Compound & Space group & System & measured & Functional & Remark & Result \\
\hline
AgBO$_{2}$ & I$\bar{4}$2d & - & - & r2SCAN+D4 & doubtful & directional harmonic mean hole mass ⟨1/m$_{h}$*⟩⁻¹ 2.311 m₀ \\
Au & - & (111)-plane biaxial strain: +1.5% & - & SevenNet-0 (machine-learned potential) & - & strain energy per atom 1.257 meV per atom; average in-plane normal stress (+ tensile, − compressive) 0.772 GPa \\
In$_{2}$Al$_{2}$As$_{3}$P & Pmm2 & - & - & r²SCAN & - & enthalpy of formation -0.51 eV atom⁻¹ \\
NaIrS2 & P-3m1 & - & - & HISS & - & calculated VBM–CBM gap 2.88 eV \\
Sr$_{2}$CaGaN$_{3}$ & P4/mmm & - & - & PET-OMat-S (machine-learned potential) & without LO-TO splitting & ω$_{max}$(Γ) 774 cm^-1 \\
zincblende CdSe & F$\bar{4}$3m & (111)-plane biaxial strain: +1.5% & - & GGA-PBEsol & - & strain energy per atom 3.090 meV per atom; average in-plane normal stress (+ tensile, − compressive) 1.251 GPa \\
ordered TaAs$_{0.25}$P$_{0.75}$ & Cm & - & - & SOGGA & - & enthalpy of formation -0.94 eV atom⁻¹ \\
TiMoCN & P$\bar{6}$ & - & - & r2SCAN+SOC & - & density of states N(E) averaged over approximately E$_{F}$ ± 0.4 eV 0.421 states/eV per atom \\
La2CuAu & Amm2 & - & - & GGA-PBEsol & - & atomic volume 25.4 Å3/atom \\
TaW$_{4}$Mo & Cmm2 & - & - & vdW-DF2 & - & density of states N(E) averaged over approximately E$_{F}$ ± 0.2 eV 0.458 states/eV per atom \\
Lu$_{2}$PdAg & P4/mmm & at the lattice parameters of Y$_{2}$PdAg & - & r²SCAN & doubtful & average Fermi velocity 5.836 10⁵ m/s \\
TiZrGe$_{2}$As$_{2}$ & P4mm & - & - & OFR2 & - & enthalpy of formation -0.69 eV atom⁻¹ \\
A15 V$_{3}$Au & - & (110)-plane biaxial strain: +0.8% & - & r²SCAN & - & density of states N(E) averaged over approximately E$_{F}$ ± 0.2 eV 1.629 states/eV per atom; strain energy per atom 1.680 meV per atom; average in-plane normal stress (+ tensile, − compressive) 2.389 GPa \\
ScBi$_{2}$InO$_{6}$ & R3 & - & - & r²SCAN & - & average electronic part of the relative permittivity 5.358; polarization-averaged long-wavelength refractive index 2.315; refractive index difference n$_{e}$ − n$_{o}$ -0.075 \\
HfSn$_{4}$S$_{3}$Se$_{7}$ & P3m1 & - & - & r2SCAN+D3(BJ) & without LO-TO splitting & ω$_{max}$(Γ) 328 cm^-1 \\
Ga$_{4}$SiGe$_{3}$P$_{4}$ & Cm & - & - & GGA-PBEsol & doubtful & electron band mass 0.19 m₀ \\
NaLa$_{2}$FeO$_{6}$ & R$\bar{3}$ & - & - & HSE & without LO-TO splitting & ω$_{max}$(Γ) 686 cm^-1 \\
LaAuSO$_{2}$ & P2$_{1}$ & (001)-plane biaxial strain: -1.2% & - & GW (G₀W₀@PBE) & - & calculated VBM–CBM gap 2.54 eV \\
SrTaF7 & P21/m & - & - & SevenNet-0+D3(BJ) (machine-learned potential) & - & enthalpy of formation -3.50 eV atom⁻¹ \\
Pt$_{2}$Pb$_{3}$Se$_{2}$Te$_{3}$ & R3m & - & - & vdW-DF-cx & - & density of states N(E) averaged over approximately E$_{F}$ ± 0.2 eV 0.406 states/eV per atom \\
Sb3GaS4Te2 & Cm & - & - & HISS & - & atomic volume 34.2 Å3/atom \\
LaZnCd & P6$_{3}$/mmc & - & - & HSE & doubtful: the cell and its end members may not have kept one structure & excess enthalpy over a mechanical mixture of P6/mmm LaCd$_{2}$ and P6/mmm LaZn$_{2}$ 17.71 meV per atom \\
BaMgCu2 & R-3m & - & - & r²SCAN & - & density of states N(E) averaged over approximately E$_{F}$ ± 0.2 eV 0.557 states/eV per atom; average Fermi velocity 5.459 10⁵ m/s \\
gamma-InSe & R3m & - & highest zone-centre phonon = 227 cm⁻¹ (gamma (layered), Raman) & PET-OMat-S+D3(BJ) (machine-learned potential) & without LO-TO splitting & ω$_{max}$(Γ) 221 cm^-1 \\